1. monoclinic FeRbS2 (C2/c): r2SCAN meta-GGA maximum on-site magnetic moment 3.27 μB, saturation magnetic polarisation Js 0.00 T, ferromagnetic stabilization energy relative to the lowest competing magnetic order -587.7 meV per magnetic atom; vs experiment: ordered moment 1.83 μB (for Fe, ordered moment quoted from Bronger and co-workers)
2. orthorhombic NiLiSbO4 (Imma): r2SCAN+U maximum on-site magnetic moment 1.69 μB, saturation magnetic polarisation Js 0.00 T, ferromagnetic stabilization energy relative to the lowest competing magnetic order -5 meV per magnetic atom
3. monoclinic Ni5Cu4O9 (C2/m): r2SCAN meta-GGA maximum on-site magnetic moment 1.55 μB, saturation magnetic polarisation Js 0.00 T
4. tetragonal MoCsCl4 (P4/mbm): r2SCAN+rVV10 maximum on-site magnetic moment 1.96 μB, saturation magnetic polarisation Js 0.00 T, ferromagnetic stabilization energy relative to the lowest competing magnetic order -19 meV per magnetic atom
5. orthorhombic CrMn2I6 (Pnnm): r2SCAN+U+rVV10 maximum on-site magnetic moment 4.58 μB, saturation magnetic polarisation Js 0.00 T, ferromagnetic stabilization energy relative to the lowest competing magnetic order -12.6 meV per magnetic atom
6. KPdVF7 (C2/c): r2SCAN+U maximum on-site magnetic moment 1.39 μB, saturation magnetic polarisation Js 0.00 T, ferromagnetic stabilization energy relative to the lowest competing magnetic order -25.6 meV per magnetic atom
7. CsNiI3 (P63/mmc): r2SCAN meta-GGA maximum on-site magnetic moment 1.44 μB
8. Rb2FeO3 (C2/c): r2SCAN+U maximum on-site magnetic moment 3.14 μB, saturation magnetic polarisation Js 0.00 T, ferromagnetic stabilization energy relative to the lowest competing magnetic order -61 meV per magnetic atom